First-principles data

We ran B3LYP on monoclinic Cd2 Pb1 Se4 Zn1 (space group #8) (biaxially strained by +1.6% in the (010) plane, cell otherwise fixed) and found that its calculated band gap is 1.25 eV.
We ran MS-PBEl on orthorhombic Rh1 S1 Sb1 (space group #31) ([100] axis strained uniaxially by -1.5%) (remark: doubtful: so small a gap may close between the k-points) and found that its calculated band gap is 0.03 eV.
We ran DFT-PBEsol on tetragonal Ba2 O2 Se2 Zr1 (space group #139) and found that its calculated band gap is 1.44 eV.
We ran hybrid DFT (HSE06) on trigonal As1 Ga3 P1 Sb1 (space group #156) ([0001] axis strained uniaxially by -1%) and found that its calculated band gap is 0.35 eV.
We ran HSEsol on trigonal C3 Mo1 Ta1 Ti1 (space group #156) (-3% strain along [0001], no Poisson relaxation) and found that its calculated band gap is 0.00 eV.
We ran mBEEF on USAs (space group P4/nmm) and found that its calculated band gap is 0.00 eV. Experiment gives USAs (P4/nmm) a band gap of 0 eV (a metal, no gap).
When tetragonal Cl4 Li1 Lu1 (space group #88) (biaxially strained by +2.4% in the (100) plane, cell otherwise fixed) is calculated with hybrid DFT (HSE06), the calculated band gap is 6.19 eV.
We ran N12-SX on Pb2HgSnSe2S2 (space group Pm) and found that its calculated band gap is 0.00 eV.
We ran hybrid DFT (HSE06) on triclinic Ga2 S2 Se1 Te1 Zn1 (space group #1) ([001] axis strained uniaxially by +0.8%) and found that its calculated band gap is 2.51 eV.
We ran hybrid DFT (HSE06) on monoclinic Ag3 Br7 Hf1 (space group #8) and found that its calculated band gap is 3.55 eV.
We ran TM on rhombohedral Al1 Ba2 Ga1 (space group #160) and found that its calculated band gap is 0.00 eV.
We ran DFT-PBEsol on cubic Co4 Cu1 Se8 (space group #216) ((111)-plane biaxial strain: -1%) and found that its calculated band gap is 0.00 eV.
When rhombohedral Hg2 S2 Te3 Zn3 (space group #160) is calculated with N12, the calculated band gap is 0.00 eV.
We ran hybrid DFT (HSE06) on monoclinic Be2 Cd5 S1 Te6 (space group #8) and found that its calculated band gap is 1.80 eV.
When rhombohedral Cd6 S5 Te1 (space group #146) (+1% strain along [1-100], no Poisson relaxation) is calculated with hybrid DFT (HSE06), the calculated band gap is 1.86 eV.
When tetragonal Ge2 Se1 Te1 (space group #123) is calculated with DFT (LDA), the calculated band gap is 0.00 eV.
When monoclinic Al2 Au1 Pd1 (space group #12) is calculated with DFT-PBEsol, the calculated band gap is 0.00 eV.
When tetragonal In3 Zr1 (space group #139) is calculated with OFR2, the calculated band gap is 0.00 eV.
When tetragonal SiS2 (space group I-42d) (at 3 GPa) is calculated with rSCAN, the calculated band gap is 3.02 eV.
When rhombohedral Bi1 Lu1 O2 (space group #166) ([0001] axis strained uniaxially by +1.5%) is calculated with hybrid DFT (HSE06), the calculated band gap is 0.00 eV.
We ran hybrid DFT (HSE06) on Rb4ZnCdGeSn (space group Cm) and found that its calculated band gap is 0.66 eV.
We ran hybrid DFT (HSE06) on ferroelectric perovskite cadmium titanium oxide (space group #33) and found that its calculated band gap is 3.98 eV. As measured, CdTiO3 (Pnma) has a band gap of 2.8 eV (powder, diffuse reflectance).
We ran vdW-DF2 on tetragonal Cu1 S2 Sc1 (space group #115) and found that its calculated band gap is 1.38 eV. As measured, Cu1 S2 Sc1 (P3m1) has a band gap of 1.8 eV (optical absorption).
When PbSnO3 (space group P4mm) is calculated with GW (G0W0@PBE), the calculated band gap is 2.44 eV. When PbSnO3 (Fd-3m) is measured, the band gap is 2.8 eV (powder, UV-vis diffuse reflectance).